DFT results

Measurements on Na2S2O6 (phase not stated) find a formation enthalpy of -399.9 kcal/mol, or -1.734 eV/atom (298 K). DFT-PBE predicts that Na2S2O6 (Pnnm) has a formation energy per atom of -1.6 eV/atom.

DFT (r2SCAN) predicts that Ba2V3RuAs4 (C2/m) has a formation energy per atom of -0.8 eV/atom.

DFT-PBE predicts that LaZrSbO6 (P312) has a formation energy per atom of -2.7 eV/atom.

r²SCAN+U predicts that Rb3Fe2O6 (Pm) has a formation energy per atom of -1.4 eV/atom.

r²SCAN+rVV10 predicts that K₃Au₃Bi₂ (Pmmn, no. 59) has a formation energy per atom of -0.3 eV/atom.

Experiment gives AgInTe2 (I-42d) a formation enthalpy of -123 kJ/mol, or -0.3187 eV/atom. DFT (r2SCAN) gives AgInTe₂ (Ima2, no. 46) a formation energy per atom of -0.3 eV/atom.

DFT (r2SCAN) gives LaRu₂AsP (P4/nmm, no. 129) a formation energy per atom of -1.0 eV/atom.

DFT (r2SCAN) gives YbHfO₃ (Pnma, no. 62) a formation energy per atom of -3.6 eV/atom.

DFT (r2SCAN) gives PbCu₃O₄ (Imma, no. 74) a formation energy per atom of -0.9 eV/atom.

r²SCAN+rVV10 gives Li₃RhSi (R3̄m, no. 166) a formation energy per atom of -0.4 eV/atom.

DFT-PBE predicts that CsGaSe₂ (I4̄2d, no. 122) has a formation energy per atom of -0.9 eV/atom.

DFT (r2SCAN) predicts that Cr₃SnC (Pm3̄m, no. 221) has a formation energy per atom of 0.1 eV/atom.

DFT (r2SCAN) gives ScPtAs (F4̄3m, no. 216) a formation energy per atom of -1.3 eV/atom.

In the lab, VPt3 (I4/mmm) shows a formation enthalpy of -110 kJ/mol, or -0.284 eV/atom (direct synthesis calorimetry at 1473 K). DFT (r2SCAN) predicts that VPt₃ (Pm3̄m, no. 221) has a formation energy per atom of -0.5 eV/atom.

In the lab, As (γ, yellow) shows a formation enthalpy of 3.53 kcal/mol (298 K, relative to α gray As). DFT-PBE predicts that As (I4/mcm, no. 140) has a formation energy per atom of 0.2 eV/atom.

DFT (r2SCAN) predicts that MgMo₂O₇ (R3̄, no. 148) has a formation energy per atom of -2.3 eV/atom.